Simulation summary

Within HSE06 with spin-orbit coupling, BiPdO2 (P21/m) is found to have a calculated electronic band gap of 0.00 eV.

Measurements on InVO4 (Cmcm) find a volume of 13.53 Å³/atom (diffraction). Within r²SCAN, InVO<sub>4</sub> (I4<sub>1</sub>/amd) is found to have a volume of 12.2 Å³ per atom.

ScNbSi<sub>2</sub>O<sub>8</sub> (I-4m2) was studied in HSE06, where its calculated min. direct gap equals 4.69 eV and its calculated band gap with SOC equals 4.49 eV.

Within r²SCAN, Zr<sub>3</sub>Si (P4<sub>2</sub>/n) is found to have a net magnetic moment μ of 0.00 μ_B/atom.